Simulation summary

Crystal & Symmetry & System & Method & Calculated bandgap [eV] & measured \\
\hline
rhombohedral Bi2BaO4 & R-3m & two-dimensional crystal, 2 layers & HSE06+D3 & 3.31 & - \\
monoclinic KRbSe5(010) & Cm & 8.4 Å film & DFT-r2SCAN & 1.38 & - \\
In2AlBAs4 & Amm2 & - & r2SCAN+rVV10 & 0.00 & - \\
monoclinic Cu3Ag4(100) & C2/m & 9.4 Å film & DFT-HSE06 & 0.00 & - \\
orthorhombic ZrSSe(010) & Pnma & 7.7 Å film & DFT-HSE06 & 1.70 & bulk ZrSSe (alloy, P-3m1): band gap = 1.32 eV (optical absorption) \\
tetragonal AgAuZr4(110) & P4/mmm & 4.6 Å film & DFT-HSE06 & 0.00 & - \\
trigonal CoSrO6At & P312 & - & DFT-r2SCAN & 0.93 & - \\
monoclinic Sn4Au2Ni & C2/m & - & HSE12s & 0.00 & - \\
monoclinic ZnCd2Te3 & C2 & - & GAM & 0.89 & - \\
trigonal Rh9TaPu2 & P-3m1 & - & DFT-r2SCAN & 0.00 & - \\
Ba5SrS5O & Cm & - & DFT-r2SCAN & 2.62 & - \\
tetragonal Pd7LaAs2(100) & I4/mmm & 8.3 Å film & DFT-HSE06 & 0.00 & - \\
AlYSi & - & film, in (110) orientation,, about 7 Å thick (on the ordered crystal's own axes), with In for the outermost Al & SOGGA & 0.00 & - \\
monoclinic B3NPAs(010) & Cm & 4.4 Å film & DFT-HSE06 & 0.78 & - \\
Ga2TeSe & P63mc & sheet, 3 layers & GW (G0W0 from r2SCAN) & 1.84 & GaTe0.5Se0.5 (alloy, monoclinic, C2/m): band gap = 1.8 eV (nanostructure, photoluminescence) \\
cubic In3LiRu8Nb4 & Pm-3m & - & revTPSS & 0.00 & - \\